Calculated properties

According to r2SCAN, the (010) surface of Zr5Bi (Cmmm) has an E_surf of 1.13 J/m².

According to r2SCAN, LiCaLaH6 (P3) (remark: the crystal is unstable) has an energy cost of H2 loss of 0.23 eV per molecule.

According to G0W0 with the Wannier-Mott model (from r2SCAN), AlSiCN (P3m1) (remark: estimated for the indirect exciton, with the direct one at 5.72 eV, and with the binding by the Wannier-Mott model) has a computed optical bandgap at the G0W0/BSE level of 4.81 eV.

According to HSE06, KIrF6 (R-3) has a computed electronic band gap of 1.99 eV.

At the spin-polarised G0W0@HSE06 (with r2SCAN+U's spin-orbit coupling added) level, Li2Mn3F8 (R-3m) (start: HSE06) shows a HSE06+G0W0 band gap with spin-orbit coupling of 7.28 eV, a conduction band edge spin splitting (HSE06+G0W0 with SOC) of 0.62 eV and an offset of the lowest unoccupied d level above the conduction band edge from HSE06-based G₀W₀ including spin-orbit coupling of 2.40 eV.

According to r2SCAN, SiTe (Cmc21) has an enthalpy of formation of -0.03 eV/atom.

At the r2SCAN+DMFT at 600 K with a fixed double counting level, Co2ZnGe (Fm-3m) shows a magnetic-ion contribution to the states at the poorer edge of the DMFT gap (0 if there is no gap or a wide band sets it) of 0.00 %.

Experiment gives Na2O (Fm-3m) a cohesive energy of 879.04 kJ/mol (atomization enthalpy from thermochemical formation enthalpies). At the AFQMC on cohesion (with the RPA's size correction) level, Na2O (Fm-3m) shows an E_coh (AFQMC) of 3.06 eV/atom and a relative correlation contribution to the cohesive energy of 46 %.

At the r2SCAN level, cubic In2Ge2O7 shows an enthalpy of formation of -1.84 eV/atom.

According to DFT (r2SCAN+U), BaFeTeO6 (P312) (start: r²SCAN+U) has a band gap of the r2SCAN+U starting point for G0W0 of 0.46 eV.

Experiment gives Sr2SiS4 (P21/m) an optical gap of 4.35 eV (roughly, the onset of absorption, at an unstated temperature, by diffuse reflectance, on a powder). According to HSE06, Sr2SiS4 (P2_1/m) has a computed min. direct gap of 4.17 eV and a computed energy gap including spin-orbit interaction of 3.96 eV.

At the r2SCAN level, Mg2Cd3TeS4 (P1) shows an enthalpy of formation of -1.06 eV/atom.

According to r2SCAN, Ag2HgGeO4 (Fmm2) has a mean atomic volume of 15.3 Å³ per atom.

At the r2SCAN level, ZnIrF6 (R-3) shows a density of 6.21 g/cm^3, a decomposition energy (negative if stable) of -54 meV per atom and a cohesion energy of 3.75 eV/atom.

According to r2SCAN+rVV10, ordered ZnTe0.5Se0.5 (R3m) has an enthalpy of formation of -0.65 eV/atom.

At the r2SCAN level, ScIn3Se6 (R3) shows an elastic shear modulus of 22 GPa and a Young's modulus of elasticity of 60 GPa.

According to r2SCAN, the (01-12) surface of HgAl2Sb2O7 (R32) has an E_surf of 0.67 J/m².

According to derived from the RPA on the spins' coupling (on r2SCAN+U's orbitals), MgGaVO4 (Imma) (remark: too small to rank the orders) has a RPA stabilisation of the most favourable antiparallel state with respect to the ferromagnet of 2 meV per magnetic atom.

At the r2SCAN+U level, FeNbO4 (I4_1md) shows an elastic shear modulus of 97 GPa and a Young's modulus of elasticity of 251 GPa.

At the r2SCAN level, Ag3BiO4 (P6_3/mmc) shows a density of 7.74 g/cm^3, a decomposition energy (negative if stable) of 153 meV per atom, a cohesion energy of 3.15 eV/atom and a density of states at the Fermi level of 0.46 per eV per atom.

At the r2SCAN level, the (101) surface of Co2C (Pnnm) shows an E_surf of 1.90 J/m².

At the r2SCAN level, HT-TbTiGe shows an enthalpy of formation of -0.81 eV/atom.

At the HSE06 level, Zn2SnS4 (I-42m) shows a computed electronic band gap of 2.82 eV.

According to diffusion Monte Carlo on cohesion (with LDA's fixed nodes), Mg6SeS5 (C2/m) has a diffusion Monte Carlo cohesive energy of 3.90 eV/atom.

According to r2SCAN, Ba2InSbO6 (Fm-3m) has an enthalpy of formation of -2.41 eV/atom.

According to r2SCAN, the (10-1) surface of Zr2TiC2 (C2/m) has a vacuum work function of 3.38 eV.

At the r2SCAN level, Fe5Ni7 (C2/m) shows an elastic shear modulus of 67 GPa and a Young's modulus of elasticity of 179 GPa.

According to r2SCAN, the (112) surface of Nd2ThSi4 (Immm) has a vacuum work function of 3.47 eV.

According to r2SCAN, Ti4Ni2O (Fd-3m) has a bulk modulus B0 of 170 GPa.

At the HSE06 with spin-orbit coupling level, Ta2Te3 (C2/m) shows a computed electronic band gap of 0.00 eV.

At the r2SCAN+rVV10 level, SrLaZnRuO6 (Pc) shows a density of 6.63 g/cm^3, a decomposition energy (negative if stable) of -20 meV per atom and a cohesion energy of 5.62 eV/atom.

At the r2SCAN+U level, LuV2O6 (P-1) shows a maximum local magnetic moment of 0.70 μB and a μ_0M_s of 0.00 T.